Computed values

rhombohedral In₄P₄SeZn (space group R3m, rhombohedral) | PBEsol | atomic volume: 24.9 Å^3/atom
trigonal B₂Ga₅N₈Sc (space group P3m1, trigonal) | TM (remark: doubtful: the cell isn't fully relaxed) | atomic volume: 10.4 Å^3/atom
ZnY2Pd3 (space group P4/mmm), -1% biaxial strain in the (001) plane | PBEsol | atomic volume: 18.3 Å^3/atom
tetragonal rubidium(I) oxide (space group I4₁/amd, tetragonal) | PBEsol | atomic volume: 27.6 Å^3/atom; vs experiment: Rb2O (Fm-3m): volume 25.52 Å³/atom (diffraction)
orthorhombic silver thioaluminate (space group Pna2₁, orthorhombic), uniaxial strain ∥ [001]: +3% | PBEsol | atomic volume: 20.9 Å^3/atom; vs experiment: unstrained AgAlS2 (P3m1): volume 18.14 Å³/atom (diffraction)
monoclinic Ag₅Ta (space group C2/m, monoclinic) | PET-OMat-S (machine-learned potential) | atomic volume: 17.7 Å^3/atom
hexagonal AsPSc₂ (space group P6₃/mmc, hexagonal) | SCAN | atomic volume: 19.9 Å^3/atom
orthorhombic Bi₃La₄Te (space group Pmmm, orthorhombic) | PET-OMAD-S (machine-learned potential) | atomic volume: 35.2 Å^3/atom
monoclinic CdGeNSr₂ (space group P2₁/m, monoclinic), (001) biaxial strain, ε = -3% | r²SCAN | atomic volume: 24.0 Å^3/atom
cubic tin(IV) oxide (space group Fd-3m, cubic), uniaxial strain ∥ [110]: -1.2% | rigid-ion Morse (force field) | atomic volume: 15.1 Å^3/atom; vs experiment: unstrained SnO2 (P42/mnm): volume 11.92 Å³/atom (diffraction)
Na2SrSe2 (space group P-3m1), +2% biaxial strain in the (11-20) plane | MACE-MPA-0+D3(BJ) (machine-learned potential) | atomic volume: 27.7 Å^3/atom
orthorhombic Al₅LuNi₂ (space group Immm, orthorhombic) | PBEsol | atomic volume: 15.7 Å^3/atom
tetragonal AsGaInSb (space group P4/mmm, tetragonal) | r²SCAN | atomic volume: 23.6 Å^3/atom
L12 Fe₃Ga, moments aligned in the same direction | LDA | atomic volume: 11.2 Å^3/atom; vs experiment: Fe3Ga (Pm-3m): volume 12.67 Å³/atom (diffraction)
B2 RuGa (space group Pm-3m) | PET-OMAD-S (machine-learned potential) | atomic volume: 13.3 Å^3/atom; vs experiment: volume 13.64 Å³/atom (diffraction)
trigonal AsClCu₂ (space group P3m1, trigonal), under an applied pressure of 3 GPa | PBEsol | atomic volume: 15.9 Å^3/atom
monoclinic LiNiS₂ (space group C2/m, monoclinic), under an applied pressure of 6 GPa | PET-OMat-S (machine-learned potential) | atomic volume: 13.3 Å^3/atom
orthorhombic CoFeNi₆ (space group Pmm2, orthorhombic) | PBEsol | atomic volume: 10.5 Å^3/atom
trigonal Ga₇InS₃Se₅ (space group P3m1, trigonal), (0001) biaxial strain, ε = -4.5% | r2SCAN+D3(BJ) | atomic volume: 22.4 Å^3/atom
ZrPt2Ni (space group I4/mmm) | HISS | atomic volume: 15.1 Å^3/atom
trigonal CaMgRh₂Si₂ (space group P-3m1, trigonal) | PET-OMat-S (machine-learned potential) | atomic volume: 17.8 Å^3/atom
MnRh (space group Pm-3m), spins parallel | r²SCAN | atomic volume: 13.8 Å^3/atom; vs experiment: MnRh (Pm-3m): volume 14.20 Å³/atom (diffraction)
tetragonal Al₁₂CoPt₃ (space group P4/mmm, tetragonal), (001) biaxial strain, ε = -2.25% | PET-MAD-S 1.6 (machine-learned potential) | atomic volume: 13.9 Å^3/atom
hexagonal SeZr (space group P6₃/mmc, hexagonal) | HSE03 | atomic volume: 19.6 Å^3/atom